BaC3P3O9NH10 (P-1): theory against experiment

Volume. Calculations give 9.87 Å³/atom with r2SCAN+rVV10 and 10.15 Å³/atom with DFT-r2SCAN. Experiment gives 10.11 Å³/atom (293 K, diffraction).